[DFT (r2SCAN)] La1 Mg3 in P63/mmc: resistivity from phonons at 300 K (in the basal plane) = 125.9 μΩ cm, resistivity from phonons at 300 K (along c) = 86.91 μΩ cm, electron-phonon coupling constant λ = 0.564, electrons' mean free path at 300 K = 2.331 nm
[DFT (r2SCAN)] La1 Si3 Zr1 in P63/mmc, on the lattice of LaTaSi3: resistivity from phonons at 300 K (in the basal plane) = 19.80 μΩ cm, resistivity from phonons at 300 K (along c) = 20.97 μΩ cm, electron-phonon coupling constant λ = 0.210, electrons' mean free path at 300 K = 14.74 nm
[DFT (PBEsol)] Ir2PdSi2 in P4/mbm: resistivity from phonons at 300 K (in the basal plane) = 25.93 μΩ cm, resistivity from phonons at 300 K (along c) = 15.34 μΩ cm, electron-phonon coupling constant λ = 0.446, electrons' mean free path at 300 K = 7.766 nm
[DFT (PBEsol)] Mo2 Rh1 in I4/mmm: resistivity from phonons at 300 K (in the basal plane) = 7.975 μΩ cm, resistivity from phonons at 300 K (along c) = 11.65 μΩ cm, electron-phonon coupling constant λ = 0.337, electrons' mean free path at 300 K = 11.30 nm
[DFT (r2SCAN)] In2 Si1 Zr1 in I4/mmm: resistivity from phonons at 300 K (in the basal plane) = 33.48 μΩ cm, resistivity from phonons at 300 K (along c) = 24.10 μΩ cm, electron-phonon coupling constant λ = 0.776, electrons' mean free path at 300 K = 4.408 nm
[DFT (r2SCAN)] δ-AuSn in P63/mmc: resistivity from phonons at 300 K (in the basal plane) = 10.75 μΩ cm, resistivity from phonons at 300 K (along c) = 14.82 μΩ cm, electron-phonon coupling constant λ = 0.540, electrons' mean free path at 300 K = 9.789 nm; vs measured: resistivity = 8 μΩ cm (298 K)
[DFT (r2SCAN)] Al3 Ga2 Ni1 Sc3 in P-62m: resistivity from phonons at 300 K (in the basal plane) = 29.66 μΩ cm, resistivity from phonons at 300 K (along c) = 31.76 μΩ cm, electron-phonon coupling constant λ = 0.180, electrons' mean free path at 300 K = 10.35 nm
[DFT (r2SCAN)] NbWC in P4/nmm: resistivity from phonons at 300 K (in the basal plane) = 30.44 μΩ cm, resistivity from phonons at 300 K (along c) = 26.36 μΩ cm, electron-phonon coupling constant λ = 1.142, electrons' mean free path at 300 K = 3.685 nm
[DFT (PBEsol)] B2 C2 Lu1 in P4/mbm: resistivity from phonons at 300 K (in the basal plane) = 15.65 μΩ cm, resistivity from phonons at 300 K (along c) = 16.71 μΩ cm, electron-phonon coupling constant λ = 0.455, electrons' mean free path at 300 K = 10.79 nm
[DFT (PBEsol)] TiP-type ZrAs in P63/mmc, at 10 GPa: resistivity from phonons at 300 K (in the basal plane) = 22.51 μΩ cm, resistivity from phonons at 300 K (along c) = 31.11 μΩ cm, electron-phonon coupling constant λ = 0.191, electrons' mean free path at 300 K = 11.76 nm; vs measured: ZrAs (P63/mmc) at ambient pressure: resistivity = 393 μΩ cm (powder, 300 K, four-lead)
[DFT (PBEsol)] ZrW2Mo2C5 in P3m1, on the lattice of TaW2Mo2C5: resistivity from phonons at 300 K (in the basal plane) = 16.67 μΩ cm, resistivity from phonons at 300 K (along c) = 55.75 μΩ cm, electron-phonon coupling constant λ = 0.406, electrons' mean free path at 300 K = 8.960 nm
[DFT (r2SCAN)] Ti3ZrC2As2 in P3m1, on the lattice of Ti3TaC2As2: resistivity from phonons at 300 K (in the basal plane) = 46.42 μΩ cm, resistivity from phonons at 300 K (along c) = 57.61 μΩ cm, electron-phonon coupling constant λ = 0.760, electrons' mean free path at 300 K = 2.778 nm